In experiments on Ni2Mo3O8 (P63mc), the ordered moment is 1.47 μB (hexagonal, polar honeycomb M2Mo3O8 type, single crystal, for Ni, 2 K, single-crystal neutron diffraction). According to SOGGA11, Ni2Mo3O8 in P63mc has a largest atomic spin magnetic moment of 1.574 μB.
At the GGA-PBEsol level, Be on the Sn site ($\mathrm{Be_{Sn}}$) in A15 Ta$_{3}$Sn (x_Be = 25%) (remark: doubtful: the average over energy may be far from the value at the Fermi level itself, and can even change the other way) shows an electronic density of states near the Fermi level (within about 0.4 eV) of 1.019 states/eV per atom.